DFT results

Within r2SCAN+rVV10, NaLiS [P6$_3$/mmc] is found to have a volume of 17.3 Å³/atom.
Within r2SCAN meta-GGA, Re$_3$BeAlSi$_4$ [Cm] is found to have a volume of 12.7 Å³/atom.
Within r2SCAN meta-GGA, LiBi(CO$_3$)$_2$ [P2$_1$/m] is found to have a volume of 11.2 Å³/atom.
Within r2SCAN+D4, Ho$_4$O$_5$Br$_2$ [P-4m2] is found to have a volume of 17.8 Å³/atom.
Li4Cl [I41/amd] was studied in r2SCAN meta-GGA, where its volume equals 20.3 Å³/atom.
SrCaNCl [R3m] was studied in r2SCAN meta-GGA, where its volume equals 20.9 Å³/atom.
Within r2SCAN meta-GGA, YPdGe [Imm2] is found to have a volume of 19.4 Å³/atom.
Within r2SCAN meta-GGA, MgSb2O4 [P21/c] is found to have a volume of 16.6 Å³/atom.
Within r2SCAN+rVV10, NaGaTeSe [Cc] is found to have a volume of 28.7 Å³/atom.
Within r2SCAN+rVV10, Pb$_2$SnGeTe$_4$ [R-3m] is found to have a volume of 31.5 Å³/atom.
Within r2SCAN meta-GGA, KLiCdS$_2$ [I-4m2] is found to have a volume of 23.4 Å³/atom.
Within r2SCAN+rVV10, Li$_2$CeBr$_6$ [C2/m] is found to have a volume of 28.4 Å³/atom.
CsRbAu [C2/m] was studied in r2SCAN meta-GGA, where its volume equals 57.5 Å³/atom.
Within r2SCAN+rVV10, AgIn2Te3I [P1] is found to have a volume of 35.5 Å³/atom.
NaRaF$_3$ [I4/mcm] was studied in r2SCAN+rVV10, where its volume equals 15.6 Å³/atom.
Ca$_6$SiN$_2$Se [R32] was studied in HSE06 hybrid DFT, where its volume equals 21.7 Å³/atom.
Within r2SCAN meta-GGA, TlY2Th2O6 [I4/mmm] is found to have a volume of 17.2 Å³/atom.
Within r2SCAN+rVV10, spinel CdIn$_2$Se$_4$ is found to have a volume of 26.4 Å³/atom.
Within HSE06 hybrid DFT, Cu$_2$Ga$_2$Se$_3$S [Fmm2] is found to have a volume of 21.3 Å³/atom.
Within r2SCAN meta-GGA, Au4Hg3 [R-3m] is found to have a volume of 20.8 Å³/atom.
Within HSE06 hybrid DFT, ordered Ge$_{0.5}$Si$_{0.5}$ [P6$_3$mc] is found to have a volume of 21.4 Å³/atom.
TlBiF$_4$ [P2$_1$/m] was studied in r2SCAN+rVV10, where its volume equals 15.9 Å³/atom.
In experiments on BaCO3 (Pnma), the volume is 15.23 Å³/atom (diffraction). calcite-type BaCO$_3$ was studied in r2SCAN+rVV10, where its volume equals 16.8 Å³/atom.
Within r2SCAN meta-GGA, Nb4NiSi [I422] is found to have a volume of 16.0 Å³/atom.
TlAs$_4$O$_6$(N$_3$) [P6/mmm] was studied in r2SCAN+rVV10, where its volume equals 16.1 Å³/atom.
Experimentally, GeTe (Fm-3m) has a volume of 26.81 Å³/atom (diffraction). Within r2SCAN+rVV10, α-GeTe (spin-paired calculation) is found to have a volume of 27.2 Å³/atom.
Within r2SCAN+rVV10, ScZnGa [P6$_3$mc] is found to have a volume of 17.2 Å³/atom.
Ca$_7$Mg$_5$Te$_4$O$_{24}$ [P-4] was studied in r2SCAN meta-GGA, where its volume equals 11.6 Å³/atom.
Within r2SCAN meta-GGA, Li$_2$BeAs [P4/nmm] is found to have a volume of 16.6 Å³/atom.
In$_2$TeSe$_2$ [I4$_1$md] was studied in r2SCAN+rVV10, where its volume equals 33.9 Å³/atom.
IrP [P2$_1$/c] was studied in DFT (PBEsol), where its volume equals 14.3 Å³/atom.
K2LiAuS2 [Cccm] was studied in r2SCAN+rVV10, where its volume equals 24.7 Å³/atom.